W₃MoS₈ (Pmm2, No. 25), -1.2% (010) biaxial strain
functional: PBE+D3(BJ)
cell parameter a: 3.114 Å
unit cell dimension b: 12.16 Å
c-axis lattice parameter: 5.394 Å
D_calc: 7.348 g/cm3
mean nearest-neighbour distance: 2.397 Å
shortest Mo nearest-neighbour distance: 2.394 Å

WTiMoS₆, 2D sheet
functional: PBE
cell parameter a: 3.226 Å
unit cell dimension b: 16.87 Å
mean nearest-neighbour distance: 2.407 Å
thickness between the outermost atoms: 3.196 Å
shortest S nearest-neighbour distance: 2.386 Å
largest S–ligand distance in the first coordination shell: 2.505 Å

D022 NbPd₃ (I4/mmm, No. 139)
functional: r²SCAN
cell parameter a: 3.904 Å
c-axis lattice parameter: 8.031 Å
D_calc: 11.18 g/cm3
mean nearest-neighbour distance: 2.761 Å
shortest Nb nearest-neighbour distance: 2.761 Å
largest Nb–ligand distance in the first coordination shell: 2.800 Å
expt.: a = 3.895, c = 7.913 Å (diffraction)

Ru₄Pt₂NiAl₇ (P4mm, No. 99), uniaxial strain ε = -0.8% along [110]
functional: r²SCAN
cell parameter a: 3.010 Å
c-axis lattice parameter: 20.51 Å
D_calc: 9.310 g/cm3
mean nearest-neighbour distance: 2.540 Å
shortest Pt nearest-neighbour distance: 2.603 Å
largest Pt–ligand distance in the first coordination shell: 3.010 Å